DFT results

Calculations on SnZnF6 [R-3] with r²SCAN (remark: without LO-TO splitting) yield an ω_max(Γ) of 617 cm^-1.
Calculations on AlGa4As3N2 [C2] (at 8 GPa) with HSE06 (remark: without LO-TO splitting) yield an ω_max(Γ) of 658 cm^-1.
Calculations on PS [C2/c] (at 2 GPa) with PET-MAD-S 1.6+D3(BJ) (machine-learned potential) (remark: without LO-TO splitting) yield an ω_max(Γ) of 463 cm^-1.
With PET-OMat-S (machine-learned potential), we obtain for ReFe4 [I4/mmm] (remark: without LO-TO splitting) an ω_max(Γ) of 297 cm^-1.
Calculations on SnHfO4 [P2/c] with r²SCAN (remark: without LO-TO splitting) yield an ω_max(Γ) of 789 cm^-1.
Calculations on LuScO2 [R-3m] with r²SCAN (remark: without LO-TO splitting) yield an ω_max(Γ) of 651 cm^-1.
Calculations on NiCoIn2Sb2 [R3m] (-1% biaxial strain in the (10-10) plane) with PBEsol (remark: without LO-TO splitting) yield an ω_max(Γ) of 207 cm^-1.
With PBEsol, we obtain for V2NbScP2 [I4mm] (remark: without LO-TO splitting) an ω_max(Γ) of 393 cm^-1.
With r2SCAN+D3(BJ), we obtain for SnZrTiS6 [Cm] (remark: without LO-TO splitting) an ω_max(Γ) of 364 cm^-1.
Calculations on InAgC4N4 [P-43m] with PBEsol (remark: without LO-TO splitting) yield an ω_max(Γ) of 2254 cm^-1.
Calculations on IrNaS2 [P-3m1] with PBEsol (remark: without LO-TO splitting) yield an ω_max(Γ) of 344 cm^-1.
With PBEsol, we obtain for RbBrF2 [P63/mmc] (+2% biaxial strain in the (0001) plane, other dimensions held) (remark: without LO-TO splitting) an ω_max(Γ) of 502 cm^-1.
With PBEsol, we obtain for Ba5SSe4 [Immm] (remark: without LO-TO splitting) an ω_max(Γ) of 192 cm^-1.
Calculations on VIr2Zn [P4/mmm] with r²SCAN (remark: without LO-TO splitting) yield an ω_max(Γ) of 300 cm^-1.
Experiment gives SiSe2 (bulk chain structure of edge-sharing tetrahedra, Ibam) a highest zone-centre phonon of 515 cm⁻¹ (Raman). With PET-OMAD-S (machine-learned potential), we obtain for SiSe2 [I-42d] (remark: without LO-TO splitting) an ω_max(Γ) of 441 cm^-1.
Calculations on MgHf3N4 [Pm-3m] (+3.6% shear strain between [001] and [110]) with GAM (remark: without LO-TO splitting) yield an ω_max(Γ) of 507 cm^-1.
Calculations on Ba2MnZn2P2O2 [I4/mmm] with PET-OMat-S (machine-learned potential) (remark: without LO-TO splitting) yield an ω_max(Γ) of 445 cm^-1.
With r²SCAN, we obtain for Hg3SeTe2 [P-4m2] (remark: without LO-TO splitting) an ω_max(Γ) of 151 cm^-1.
Calculations on LuZrPSe [R3m] with PBEsol (remark: without LO-TO splitting) yield an ω_max(Γ) of 368 cm^-1.
With LDA, we obtain for In5CuY [P4/mmm] (remark: without LO-TO splitting) an ω_max(Γ) of 189 cm^-1.
Calculations on In3Al3N2Sb4 [P3m1] with r²SCAN (remark: without LO-TO splitting) yield an ω_max(Γ) of 686 cm^-1.
With r²SCAN, we obtain for La4Cd3Ga [R-3m] (remark: without LO-TO splitting) an ω_max(Γ) of 118 cm^-1.
With MACE-MPA-0 (machine-learned potential), we obtain for SnNi6Ta [P4/mmm] (on the lattice of TaPt6Sn) (remark: without LO-TO splitting) an ω_max(Γ) of 166 cm^-1.
Calculations on IrCuK2H6 [P-3m1] with PBEsol+SOC (remark: without LO-TO splitting) yield an ω_max(Γ) of 1942 cm^-1.
With r²SCAN, we obtain for CdLiNaO2 [C2/m] (remark: without LO-TO splitting) an ω_max(Γ) of 559 cm^-1.
With PBEsol, we obtain for δ-AuSn [P63/mmc] (+3% uniaxial strain along [1-100]) (remark: doubtful: the k-mesh, or the interpolation on it, may be too coarse; without LO-TO splitting) an ω_max(Γ) of 164 cm^-1.
Calculations on Mg2SSe [I-42d] (-3% biaxial strain in the (001) plane) with PBEsol (remark: without LO-TO splitting) yield an ω_max(Γ) of 349 cm^-1.
With r²SCAN, we obtain for BaLuO6I [P312] (+3% biaxial strain in the (0001) plane, other dimensions held) (remark: without LO-TO splitting) an ω_max(Γ) of 660 cm^-1.
Experiment gives Ga2S3 (Cc) at ambient pressure a highest zone-centre phonon of 411 cm⁻¹ (powder, infrared spectroscopy). With r²SCAN, we obtain for monoclinic Ga2S3 (at 4 GPa) (remark: without LO-TO splitting) an ω_max(Γ) of 418 cm^-1.
Calculations on TiInSeS [R3m] with PBEsol (remark: without LO-TO splitting) yield an ω_max(Γ) of 356 cm^-1.
Calculations on Cd3Hg2S4Se [R3m] with vdW-DF2 (remark: without LO-TO splitting) yield an ω_max(Γ) of 257 cm^-1.
With r²SCAN, we obtain for SnGa2In [P4/mmm] (remark: without LO-TO splitting) an ω_max(Γ) of 125 cm^-1.